We ran HSE06 hybrid DFT on M'-type GdTaO4 (under +3% shear between [010] and [100]) and found that its lowest ω_opt(Γ) (< 0 if imaginary) is 104.0 cm⁻¹.
When KHClI [Pm, no. 6] is calculated with r2SCAN meta-GGA, the calculated direct band gap is 4.551 eV.
When Ga2Se2Te [Immm] is calculated with HISS (remark: without LO-TO splitting), the highest Γ-point phonon frequency is 243 cm⁻¹.
When Sc3Rh2Ag [P4/mmm, no. 123] is calculated with MACE-MPA-0 (machine-learned potential), the ΔHf is -0.8 eV per atom.
We ran PBEsol+D3(BJ) on Al4P3As [R3m, no. 160] and found that its me* is 0.31 mₑ.
When YHBrI [P6_3mc, no. 186] (pressure: 2 GPa) is calculated with MACE-MPA-0+D3(BJ) (machine-learned potential), the lowest ω_opt(Γ) (< 0 if imaginary) is 25.70 cm⁻¹.
When Se [Cmme, no. 67] is calculated with rVV10 (remark: doubtful: it relaxed to a cell whose proportions differ from the given one's by over 8%; without LO-TO splitting), the highest Γ-point phonon frequency is 358 cm⁻¹. In experiments on Se (P3221), the highest zone-centre phonon is 237 cm⁻¹ (Raman-active A1 mode).
When Ga2InAsSb2 [Imm2, no. 44] is calculated with PET-MAD-S 1.6 (machine-learned potential), the volume is 29 Å3/atom.